Computed values

K2TiNbO6 (space group No. 225) by MACE-MPA-0 (machine-learned potential) → K0 154 GPa
LaRhIn5 (space group P4/mmm) by HSE06 → density of states within about 0.2 eV of the Fermi energy 0.309 states/eV per atom
CuV2O6 (space group No. 2) by optB86b-vdW (remark: doubtful: it includes the strain energy of another functional's geometry) → formation enthalpy -2.08 eV/atom
TaPtAl (space group No. 107) by HSE06 → density of states within about 0.2 eV of the Fermi energy 0.258 states/eV per atom, average Fermi velocity 4.581 10⁵ m/s, modulus of rigidity (Hill average) 97.07 GPa, VRH-averaged elastic modulus E 252.7 GPa, second-order elastic constant C11 325.5 GPa, second-order elastic constant C12 160.4 GPa
RbKCd2As2 (space group No. 99) by PBEsol → formation enthalpy -0.40 eV/atom
AsTe2 (space group C2/m), on the lattice of SbTe2 by r2SCAN+D3(BJ) (remark: without LO-TO splitting) → top zone-centre optical mode 221 cm^-1
HfTa2O4 (space group No. 141) by HSE06 (remark: doubtful) → density of states within about 0.4 eV of the Fermi energy 0.235 states/eV per atom
SrRh2B2N (space group No. 139) by optB88-vdW → lowest ω_opt(Γ) (< 0 if imaginary) 124.7 cm^-1
PdCo2InSb (space group No. 156) by r2SCAN → volume per atom 16.1 A^3/atom
GaAl2N2P (space group No. 119) by r2SCAN → volume per atom 13.6 A^3/atom
hexagonal diamond Si (space group P63/mmc) by r2SCAN → theoretical Eg 0.62 eV [expt.: band gap = 1.2 eV (4-layer polytype, optical transmission)]
Li4CuNI2 (space group No. 71) by PBEsol+U (remark: without LO-TO splitting) → top zone-centre optical mode 626 cm^-1
Hg4ZnS5 (space group No. 119) by PBEsol → lowest ω_opt(Γ) (< 0 if imaginary) 21.36 cm^-1
hcp Fe (space group No. 194), strained +2.25% in shear between [0001] and [1-100] by PBEsol (remark: without LO-TO splitting) → top zone-centre optical mode 343 cm^-1
Hf2InC MAX phase (space group No. 194) by HSE06 → volume per atom 17.6 A^3/atom
In4N3P (space group P-43m) by r2SCAN → lowest ω_opt(Γ) (< 0 if imaginary) 97.73 cm^-1, mean κ_lat (T = 300 K) 34.40 W/mK, mean κ_lat of the monoisotopic crystal at room temperature 34.51 W/mK